{"compound": "Li2GeO3", "space_group": "#36", "method": "HSE06 hybrid DFT", "theoretical least direct gap [eV]": 5.74, "expt.": "optical gap = 6.0 eV"}